DFT results

CrTi2HfN4 [Pmmm] (-1% biaxial strain in the (001) plane) was studied in rVV10, where its density of states within about 0.2 eV of the Fermi level equals 0.388 states/eV per atom, its spin polarisation near the Fermi level equals -7.49 % and its largest spin moment on one atom equals 1.918 μB.

trigonal Zr₄S₂Se₃Te₃ [P3m1] was studied in optB88-vdW (remark: doubtful: it includes the strain energy of another functional's geometry), where its energy of formation equals -1.22 eV/atom.

Within DFT (PBE), cotunnite-type SrH₂ [Pnma] (remark: doubtful: it includes the strain energy of another functional's geometry) is found to have an energy of formation of -0.53 eV/atom. Experiment gives it a formation enthalpy of -43.1 kcal/mol (298.15 K).

Within DFT (PBE), triclinic W₂CuLi₂O₈ [P1̄] (+1.5% uniaxial deformation along [100]) is found to have a volume of 11.4 Å³/atom. In the lab, unstrained W2CuLi2O8 (P-1) shows a volume of 10.64 Å³/atom (diffraction).

Within DFT-LDA, rhombohedral Zn₇MgO₈ [R3m] (-1.5% equibiaxial strain in (101̄0)) is found to have a hole mass (harmonic mean over directions) of 0.446 m_e.

Within DFT (PBEsol), rhombohedral Al₂YLaO₆ [R32] is found to have a calculated band gap of 4.52 eV.

Within DFT (PBE), cubic WO₃ (-0.5% equibiaxial strain in (001)) is found to have a lowest optical phonon at the zone centre (negative if imaginary) of -292.3 cm⁻¹.

trigonal Mg₂SiO₄ [P3̄m1] ((101̄0) plane strained biaxially by +3%, remaining dimensions unchanged) was studied in DFT (PBEsol), where its mean distance to the nearest neighbour equals 1.795 Å, its shortest distance from Mg to its first shell of neighbours equals 2.100 Å and its longest distance from Mg to its first shell of neighbours equals 2.302 Å.

scheelite-type TcAgO₄ (P = 3 GPa) was studied in DFT (PBE), where its mean electron mass equals 1.03 m_e.

Within r2SCAN meta-GGA, tetragonal InNiLa₂Sb₄ [P4̄m2] is found to have a volume of 26.4 Å³/atom.

orthorhombic ZrGe₂O₆ [C222] was studied in DFT-LDA, where its mean electron mass equals 0.75 m_e.

Within r2SCAN meta-GGA, VC [P63/mmc] (started as wurtzite) is found to have a calculated band gap of 0.00 eV. Experimentally, VC (NaCl type, Fm-3m) has a band gap of 0 eV (a metal, no gap).

rhombohedral AlYO₃ [R3̄c] ((0001) plane strained biaxially by +1.5%, remaining dimensions unchanged) was studied in PW91, where its calculated band gap equals 4.91 eV.

A nanosheet of NbSSe was studied in DFT (PBE), where its density of states within about 0.2 eV of the Fermi level equals 0.938 states/eV per atom.

Within DFT (PBE), cubic Al₃ScN₄ [Pm3̄m] is found to have a calculated smallest direct gap of 2.093 eV.

Within GLLB-SC, CdHg5S6 [P1] is found to have a calculated smallest direct gap of 2.411 eV.